DFT results

* HfZr (space group P-6m2): r2SCAN+rVV10 density 9.88 g/cm³, energy above the convex hull of competing phases 33 meV/atom, cohesive energy E_c 6.32 eV atom⁻¹, DOS at E_F 0.68 per eV per atom
* Y₃BiS₆ (space group P2₁/m): DD-RSH-CAM with spin-orbit coupling calculated energy gap 2.4 eV
* sulphotsumoite (Bi₃Te₂S), Mgᵢ center: the study of a defect (r2SCAN+rVV10, against HSE06's band edges) defect formation energy at mid-gap under the most favorable growth conditions 1.19 eV, midgap interstitial formation energy E_form relative to the elemental phase -1.46 eV
* GdBrF₂ (space group P2₁/m): r²SCAN density 6.43 g/cm³, energy above the convex hull of competing phases 24 meV/atom, cohesive energy E_c 5.41 eV atom⁻¹
* CdI2-type manganese(II) iodide: HSE06 calculated energy gap 3.6 eV [measured: MnI2 (P-3m1): band gap = 4.4 eV (film, 1 layer, scanning tunnelling microscopy and spectroscopy)]
* Fe3Co4 (space group I4/mmm): r²SCAN mean atomic volume 11 Å³ per atom
* ScHf3Si4 (space group Pm): r²SCAN mean atomic volume 17 Å³ per atom
* (0 1 1)-oriented CoIn₃₁Sn₁₆Se₁₆ surface (space group P2): r2SCAN+rVV10 surface energy per unit area 0.5 J/m^2
* Yb₅Si₃ (space group I4/mcm): r²SCAN density 8.10 g/cm³, energy above the convex hull of competing phases -28 meV/atom, cohesive energy E_c 3.68 eV atom⁻¹, DOS at E_F 1.51 per eV per atom [measured: Yb5Si3 (P63/mcm): density = 8.682 g/cm³ (X-ray)]
* WMo₇F₄₈ (space group Im-3m): HSE06+D3 mean atomic volume 18 Å³ per atom
* NaCuZrSe₃ (space group Cmcm), ISPIN = 1: r²SCAN mean atomic volume 22 Å³ per atom
* MgP₂ (space group Pna2₁): r2SCAN+rVV10 shear modulus 24 GPa, tensile modulus 63 GPa
* BaGaBi2 (space group Cmcm): r2SCAN+rVV10 formation energy -0.5 eV atom⁻¹
* Ba₄Mn₃O₁₀ (space group Cmce): a search for hops corrected in HSE06 (with a learned potential, which alone relaxed some or all structures) V_O hopping barrier E_mig for the easiest percolating pathway at the HSE06 level 0.49 eV
* YFeSi3 (space group I4mm): r²SCAN shear modulus 72 GPa, tensile modulus 183 GPa
* Zr (zirconium) (space group Fm-3m), (1 0 0) slab: RPBE RPBE adsorption energy of H -0.66 eV, OH adsorption energy using the revised PBE functional of Hammer, Hansen and Nørskov -1.654 eV, DFT-RPBE adsorption energy of atomic hydrogen minus that of OH 1.00 eV